DFT results

When the Nb-Mn-Au compound Nb5MnAu4 (space group P4/mmm, No. 123) is calculated with HISS, the V/N is 16.7 Å3/atom.
When Hg3Mg3SSe5 (space group P3m1, No. 156) is calculated with HSE, the V/N is 27.3 Å3/atom.
When BaSrScTiO6 (space group F-43m) is calculated with HSE, the V/N is 13.2 Å3/atom.
When NaCaTlGe (sodium calcium thallium germanide) (space group F-43m, No. 216) is calculated with r²SCAN, the V/N is 25.0 Å3/atom.
When Hf2PtS6 (hafnium platinum sulfide) (space group P-3m1, No. 164) is calculated with PET-OMat-S+D3(BJ) (machine-learned potential), the V/N is 20.2 Å3/atom.
We ran MACE-MPA-0 (machine-learned potential) on MgSc2Rh (space group P4/mmm) and found that its V/N is 20.0 Å3/atom.
When GeIn2MgN4 (space group Pmm2, No. 25) is calculated with PET-OMAD-S (machine-learned potential), the V/N is 13.3 Å3/atom.
We ran GGA-PBEsol on In3AlSb4 (indium aluminum antimonide) (space group Cm, No. 8) and found that its V/N is 33.2 Å3/atom.
We ran GGA-PBEsol on Hg4S2Se4SnZn (space group Cm, No. 8) and found that its V/N is 26.9 Å3/atom.
We ran PET-OMat-S (machine-learned potential) on the Ba-Ni-Zn compound BaNi2Zn3 (space group Cmcm, No. 63) and found that its V/N is 18.4 Å3/atom.
We ran MACE-MPA-0 (machine-learned potential) on Be2Ge2PSbAs2 (space group C2) and found that its V/N is 20.8 Å3/atom.
When Li2MgCdP2 (space group P-4m2) is calculated with MACE-MPA-0+D3(BJ) (machine-learned potential), the V/N is 17.6 Å3/atom.
When the Nb-Mn-Mg compound Nb6MnMg (space group Pm-3, No. 200) (-1.6% uniaxial deformation along [111]) is calculated with MACE-MPA-0 (machine-learned potential), the V/N is 17.7 Å3/atom.
We ran HSE12 on the Ag-Zr compound Ag8Zr (space group I4/mmm, No. 139) and found that its V/N is 18.2 Å3/atom.
We ran MACE-MPA-0 (machine-learned potential) on the V-Mo-Cr compound V3Mo2Cr4 (space group P-3m1, No. 164) (15 GPa) and found that its V/N is 12.5 Å3/atom.
We ran GGA-PBEsol on MgV2S4 (magnesium vanadium sulfide) (space group Pnnm, No. 58) and found that its V/N is 16.0 Å3/atom.
When Cd6Se5Te (space group C2/m, No. 12) (2 GPa) is calculated with SevenNet-0 (machine-learned potential), the V/N is 23.9 Å3/atom.
When the Cu-Ga compound Cu8Ga (space group I4/mmm, No. 139) (+1% uniaxial deformation along [001]) is calculated with GFN1-xTB (tight binding), the V/N is 14.6 Å3/atom.
We ran MACE-MPA-0 (machine-learned potential) on Mn2Li3Au3 (space group Pmmm) (remark: not the ground state) and found that its V/N is 16.1 Å3/atom.
We ran GGA-PBEsol on La4PSe3 (space group I4/mmm) (+1.5% biaxial strain in the (001) plane) and found that its V/N is 27.8 Å3/atom.
When RbRuTe2 (rubidium ruthenium telluride) (space group C2/c, No. 15) (1.5 GPa) is calculated with r²SCAN, the V/N is 31.6 Å3/atom.
When K4ThS4 (potassium thorium sulfide) (space group C2/m, No. 12) is calculated with SevenNet-l3i5+D3(BJ) (machine-learned potential), the V/N is 31.9 Å3/atom.
We ran r2SCAN+SOC on BaAg2InSe4 (barium silver indium selenide) (space group I-42m, No. 121) and found that its V/N is 27.4 Å3/atom.
We ran MACE-MPA-0+D3(BJ) (machine-learned potential) on C5H5NO3S (space group P2_1/c, No. 14) (3 GPa) and found that its V/N is 9.0 Å3/atom. When C5H5NO3S (P21/c) at ambient pressure is measured, the volume is 10.26 Å³/atom (298 K, diffraction).